Computed values

formula  symmetry  system  theory  remark  result  experiment
GaAl3As2P2  Pm  -4.5% uniaxial strain along [010]  HSE06@PBE  -  calculated smallest direct gap 1.754 eV  -
Li2InGaSe4  I-42m  -  r²SCAN  -  transverse speed of sound in a polycrystal 1.677 km/s; elastic Debye temperature 189.5 K  -
O  I4/mmm  at 4 GPa, started as I4/mmm  r²SCAN+D3(BJ)  -  density of states within about 0.2 eV of the Fermi level 0.354 states/eV per atom; mean Fermi velocity 6.030 10⁵ m/s  -
Ca2Co2CuO5  Amm2  +1% biaxial strain in the (001) plane  r²SCAN  -  longest distance from Cu to its first shell of neighbours 1.936 Å; strain normal to the (001) plane -0.674 %  -
C4H4TlI3N2  P-1  at 2 GPa  N12  doubtful  electron effective mass 1.21 m_e  -
Na2YLaO4  P2/m  -  GGA-PBEsol  -  density 4.744 g/cm³; mean distance to the nearest neighbour 2.372 Å; lattice constant a 5.890 Å; lattice constant b 3.507 Å; lattice constant c 6.106 Å; β of the conventional cell 110.4 °  -
PuAl2  P6/mmm  -  r²SCAN+SOC  not the ground state  magnetic moment 1.66 μB/atom  -
SrBaHf2O6  P4/mmm  -  r²SCAN  -  calculated smallest direct gap 4.526 eV  -
AsS  C2/c  at 4.5 GPa  CHGNet 0.3.0+D3(BJ) (machine-learned potential)  doubtful: it relaxed to a cell whose proportions differ from the given one's by over 8%  volume 19.2 Å³/atom  AsS (C2/c) at ambient pressure: volume 25.08 Å³/atom (diffraction)
Zr2CrWN4  C2/m  -  SevenNet-l3i5 (machine-learned potential)  -  bulk modulus 209 GPa  -
NiInSn  F-43m  -  PET-OMat-S (machine-learned potential)  -  volume 20.2 Å³/atom  -
C8H6N2O2S4  P-1  at 6 GPa  PET-OMAD-S+D3(BJ) (machine-learned potential)  -  volume 9.2 Å³/atom  C8H6N2O2S4 (P-1) at ambient pressure: volume 12.81 Å³/atom (298 K, diffraction)
Pd2MnGa  Fm-3m  -  r²SCAN+SOC  -  magnetic moment 1.08 μB/atom  -
1T-Sc2CCl2  P-3m1  -  LDA  -  bulk modulus 51 GPa  -
Pd2Sn3  P63/mmc  -  r²SCAN  -  lattice constant a 4.351 Å; lattice constant c 13.13 Å; density 8.781 g/cm³; mean distance to the nearest neighbour 2.732 Å  -
RhSn4  P3121  at 1.5 GPa  PET-OMAD-S (machine-learned potential)  -  volume 22.3 Å³/atom  -